Computed values

1. AlInGa2O6 in P-3m1: MACE-MPA-0 (machine-learned potential) mean atomic volume 11.0 Å³ per atom
2. CuPt-ordered Ga2PAs: TPSS (remark: doubtful: it includes the strain energy of another functional's geometry) formation enthalpy -0.37 eV atom⁻¹
3. VW4Ge3Si7 in Cm, neutral Si vacancy (site 4 of 7), 30-atom cell: PBEsol density of states N(E) averaged over approximately EF ± 0.4 eV 0.386 states/eV per atom
4. IrSi in P213: r2SCAN formation enthalpy -0.60 eV atom⁻¹ [observed: IrSi (Pnma): formation enthalpy = -129 kJ/mol]
5. corundum-type In2O3, (0001) surface, 7.3 Å thick film: revPBE+D3(BJ) E_vac − E_VBM 6.63 eV [observed: In2O3 (Ia-3): ionisation energy = 8.15 eV]
6. Ti2Pt2GeSi in R3m, neutral antisite titanium on the platinum sublattice (next to 3 Ge, 1 Si and 4 Ti), 24-atom cell, μi = μi(pure element): MACE-MPA-0+D3(BJ) (machine-learned potential) ΔEf 3.54 eV
7. Sc5InN6 in C2/m, (100) surface, 6.8 Å thick film: HSE06 CBM depth below vacuum 2.36 eV
8. YVAs4 in Pmn2_1: PET-OMat-S (machine-learned potential) Voigt–Reuss–Hill shear modulus 40.11 GPa, Young's modulus E in the Hill approximation 104.5 GPa